Task: estimate the WC result for a (100)-oriented surface of Ge$_2$Pd$_2$Sr (I4/mmm, No. 139) (4.4 Å thick) (remark: doubtful: it includes the strain energy of another functional's geometry).
Answer: surface energy 1.1 J/m2

Q: What does LDA give for a rhenium substitutional on osmium (Re$_{\mathrm{Os}}$) in lithium osmate (R$\bar{3}$c, No. 167) (1 of 8 replaced)?
A: The density of states within about 0.4 eV of the Fermi level is 0.554 states/eV per atom.

Q: What does rev-vdW-DF2 give for a sheet of 2H-tungsten disulfide (P6$_3$/mmc, No. 194) (3-layer-thick film)?
A: The electron affinity is 4.2 eV.
In experiments on WS2 (R3m), the electron affinity is 3.62 eV (film, 1 layer, inverse photoemission with UPS).

Task: estimate the PBEsol result for a (10$\bar{1}$0)-oriented surface of hcp zinc (13.8 Å thick).
Answer: density of states within about 0.4 eV of the Fermi level 0.266 states/eV per atom

Task: estimate the PBEsol result for AlGaS$_3$ (Cc, No. 9).
Answer: lowest optical phonon at the zone centre (negative if imaginary) 73.36 cm⁻¹, mean electronic relative permittivity 5.663 and long-wavelength refractive index (mean over directions) 2.380

Q: What does PBE give for a phosphorus substitutional on germanium (P$_{\mathrm{Ge}}$) (site 4 of 6) in Ge$_6$Si (C2/m, No. 12) (1 of 36 replaced) (remark: doubtful)?
A: The substitution energy is 0.3 eV.

Q: What does HSE06 give for a (11$\bar{2}$0)-oriented surface of C$_4$Si$_3$Ti (P3m1, No. 156) (4.7 Å thick)?
A: The computed band gap is 0.5 eV.

Task: estimate the HSEsol result for a (11-20) film of antimony (thickness ≈ 11 Å, As substituted for the outermost Sb) (remark: doubtful: the step to a band edge, which was taken from another method's bands, may not hold here).
Answer: computed band gap 0.1 eV

Q: What does SevenNet-l3i5 (machine-learned potential) give for a (001)-oriented surface of ordered CoGe$_{0.5}$Si$_{0.5}$ (P2$_1$, No. 4) (4.5 Å thick)?
A: The surface energy is 1.7 J/m2.

Task: estimate the MACE-MPA-0 (machine-learned potential) result for a (110)-oriented surface of CoCr (P4/mmm, No. 123) (8.6 Å thick).
Answer: surface energy 2.8 J/m2

Q: What does r2SCAN give for a neutral W vacancy (next to 6 S) in WSSe (P-6m2) (24-atom cell, from the pure elements) (remark: doubtful: it includes the strain energy of another functional's geometry)?
A: The formation energy is 6.3 eV.

Task: estimate the PBE result for the (11-20) surface of In2GaAlN4 (P3m1) (5.1 Å film).
Answer: electron affinity 4.6 eV

Q: What does r2SCAN give for a neutral Se vacancy (site 2 of 3) in Cd6SSe5 (R3) (24-atom cell, from the pure elements)?
A: The formation energy is 3.1 eV.

Q: What does optB88-vdW give for a (010)-oriented surface of HfN$_3$NbZr (Imm2, No. 44) (8.9 Å thick) (remark: doubtful)?
A: The density of states within about 0.2 eV of the Fermi level is 0.413 states/eV per atom.

Q: What does SevenNet-0 (machine-learned potential) give for NOTiZr (R3m, No. 160)?
A: The formation energy is -2.0 eV/atom.

Q: What does r2SCAN give for a (110)-oriented surface of D03 triiron aluminide (8.1 Å thick)?
A: The magnetic moment is 1.9 μB/atom.

Task: estimate the PBE+D3(BJ) result for a sheet of S$_3$SeTaW (C2/m, No. 12) (2-layer-thick film).
Answer: mean distance to the nearest neighbour 2.448 Å, height between the outermost atoms 9.388 Å and mean spacing of the layers 6.224 Å

Q: What does LDA+U give for CuLiNaO$_8$W$_2$ (P1, No. 1) (remark: doubtful)?
A: The hole mass (harmonic mean over directions) is 1.213 m_e.

Q: What does PBEsol+D3 give for Al$_4$As$_5$In$_2$P (Cm, No. 8)?
A: The electron effective mass is 0.08 m_e.

Q: What does AM05 give for rhombohedral cadmium titanate (remark: doubtful: it includes the strain energy of another functional's geometry)?
A: The formation energy is -2.3 eV/atom.
Experimentally, it has a formation enthalpy of -1186.6 kJ/mol (hexagonal, 298 K).

Q: What does PET-OMAD-S (machine-learned potential) give for HfSnS4 (Imma)?
A: The shear modulus (Hill average) is 28.86 GPa and the Young's modulus (Hill average) is 70.85 GPa.

Task: estimate the PET-OMAD-S+D3(BJ) (machine-learned potential) result for a (11$\bar{2}$0)-oriented surface of ordered HgS$_{0.2}$Se$_{0.4}$Te$_{0.4}$ (R3m, No. 160) (4.4 Å thick).
Answer: surface energy 0.3 J/m2

Task: estimate the LDA result for a (010)-oriented surface of ordered Hg$_{0.6}$Zn$_{0.4}$Se$_{0.2}$Te$_{0.8}$ (Cm, No. 8) (4.5 Å thick) (remark: doubtful: it includes the strain energy of another functional's geometry).
Answer: surface energy 0.3 J/m2

Q: What does PW91 give for barium manganite (P6$_3$mc, No. 186)?
A: The computed widest gap near the Fermi level is 0.213 eV and the computed gap between filled and empty levels is 0.213 eV.